Task: estimate the MACE-MPA-0 (machine-learned potential) result for La2NiP2Se (P-6m2).
Answer: mean atomic volume 31.0 Å³/atom

Q: What does PBEsol give for GeSnTe₂ (R-3m, no. 166)?
A: The ΔEf is -0.18 eV atom⁻¹.

Task: estimate the SCAN result for HfTiN (Cmmm) (-1% uniaxial strain along [100]).
Answer: electronic density of states near the Fermi level (within about 0.2 eV) 0.435 states/eV per atom

Q: What does PBE give for HfZrVTe6 (P3m1) (+4.5% uniaxial strain along [1-100])?
A: The electronic density of states near the Fermi level (within about 0.2 eV) is 0.468 states/eV per atom, the electron spin polarization in an energy window around EF is 39.67 % and the maximum spin magnetic moment on a single atom is 2.010 μ_B.

Q: What does PBE give for Ge₂PbSi (P3m1, no. 156)?
A: The electronic density of states near the Fermi level (within about 0.2 eV) is 0.192 states/eV per atom.

Task: estimate the PBEsol result for a 2D slab of CdSeSiTe₂ (-1% uniaxial strain in its plane, at right angles to a shortest lattice vector) (remark: doubtful).
Answer: electronic density of states near the Fermi level (within about 0.2 eV) 0.358 states/eV per atom

Q: What does PBE give for CrP₃V₃ (C2/m, no. 12)?
A: The mean atomic volume is 12.9 Å³/atom.

Q: What does PBE give for In2Al2P3As (Pmm2) (remark: doubtful: it includes the strain energy of another functional's geometry)?
A: The ΔEf is -0.41 eV atom⁻¹.

Q: What does PBE give for Pb₄SSe₂Te (C2/m, no. 12) (+1% uniaxial strain along [010])?
A: The mean atomic volume is 30.8 Å³/atom.

Task: estimate the rigid-ion Morse (force field) result for BaO₆SrTi₂ (P4/mmm, no. 123).
Answer: min. optical phonon freq. at Γ (imag. as negative) 113.4 1/cm

Q: What does r2SCAN give for MgTe₂Zn (R-3m, no. 166)?
A: The ΔEf is -0.57 eV atom⁻¹.

Task: estimate the PBE+U result for Li3AgV2F12 (P1).
Answer: maximum spin magnetic moment on a single atom 0.990 μ_B

Q: What does r2SCAN give for Al₂BGaP₄ (Cm, no. 8) (remark: doubtful: it includes the strain energy of another functional's geometry)?
A: The ΔEf is -0.43 eV atom⁻¹.

Q: What does LDA give for GeSe₂Sn (Pmc2₁, no. 26) (+1% biaxial strain in the (001) plane) (remark: doubtful)?
A: The electron effective mass m* is 0.29 m₀.

Q: What does PBE+D3(BJ) give for Cl₄Zr (P2/c, no. 13)?
A: The min. optical phonon freq. at Γ (imag. as negative) is 42.74 1/cm, the mean clamped-ion dielectric constant is 3.372 and the mean long-wavelength refractive index is 1.836.

Q: What does PET-OMAD-S (machine-learned potential) give for BN₄Sc₃ (Amm2, no. 38)?
A: The mean atomic volume is 10.9 Å³/atom.

Task: estimate the optB88-vdW result for Se₃TeW₂ (P3m1, no. 156) (+1% biaxial strain in the (0001) plane).
Answer: mean atomic volume 23.1 Å³/atom

Q: What does PBEsol give for Cu₅PtSn₆ (C2/m, no. 12) (+3% biaxial strain in the (001) plane)?
A: The lattice parameter a is 12.80 Å, the b is 4.243 Å, the unit-cell parameter c is 8.500 Å, the volumetric mass density is 8.817 g cm⁻³, the average nearest-neighbor distance ⟨dNN⟩ is 2.600 Å and the minimum distance from Sn to its nearest neighbors is 2.632 Å.

As measured, unstrained Cu2NiSn (Fm-3m) has a volume of 13.26 Å³/atom (diffraction).
Task: estimate the PBEsol result for Cu₂NiSn (Amm2, no. 38) (+1.5% uniaxial strain along [100]).
Answer: mean atomic volume 13.4 Å³/atom

Task: estimate the MACE-MPA-0 (machine-learned potential) result for AgCu₂Ni (R-3m, no. 166).
Answer: bulk modulus K 123 GPa

Q: What does r2SCAN give for MoNbS₄ (P-6m2, no. 187) (-0.5% uniaxial strain along [1-100])?
A: The electronic density of states near the Fermi level (within about 0.2 eV) is 0.414 states/eV per atom.

Q: What does PBE give for a sheet of HfSSe?
A: The IP is 5.82 eV.

Task: estimate the PBE result for HfS₆Zr₂ (P-3m1, no. 164) (-4.5% biaxial strain in the (0001) plane).
Answer: calculated bandgap energy 0.00 eV

Q: What does PBEsol+D3(BJ) give for a 2D slab of H₆Na₂Se₆Sn?
A: The calculated direct gap Eg,dir is 1.974 eV.

Task: estimate the LDA result for VPtS4 (P2/m).
Answer: ΔEf -0.75 eV atom⁻¹

Task: estimate the r2SCAN result for Li2Pt5Zn5 (Cmm2) (-1.5% biaxial strain in the (001) plane).
Answer: electronic density of states near the Fermi level (within about 0.4 eV) 0.315 states/eV per atom

Task: estimate the PBE result for Au₄CeSi₂ (Cmmm, no. 65) (+3% biaxial strain in the (100) plane).
Answer: lattice parameter a 4.246 Å, b 14.38 Å, unit-cell parameter c 4.501 Å, volumetric mass density 11.89 g cm⁻³, average nearest-neighbor distance ⟨dNN⟩ 2.601 Å and minimum distance from Si to its nearest neighbors 2.378 Å

Task: estimate the HSE06 result for a 2D slab of GeS₆Sn₂.
Answer: electron affinity 5.21 eV

Q: What does MACE-MPA-0 (machine-learned potential) give for Pd6GeSi2 (P-62m)?
A: The min. optical phonon freq. at Γ (imag. as negative) is 27.64 1/cm.

When unstrained CoFeNiPd (alloy, Fm-3m) is measured, the saturation moment per atom is 1.453 μB (50 K, isothermal magnetization).
Q: What does PBE give for CoFeNiPd (Pmmm, no. 47) (-1.5% biaxial strain in the (100) plane)?
A: The net magnetization is 1.38 Bohr magnetons per atom.

Q: What does PBEsol give for NdTaO4 (P2/c) (+2% biaxial strain in the (010) plane, other dimensions held)?
A: The maximum spin magnetic moment on a single atom is 2.820 μ_B and the mean in-plane stress σ∥ (positive = tensile) is 7.545 GPa.

Task: estimate the HSE06@PBE result for Pb₂Se₄Si (P2₁/c, no. 14) (+1.5% biaxial strain in the (001) plane).
Answer: calculated direct gap Eg,dir 2.191 eV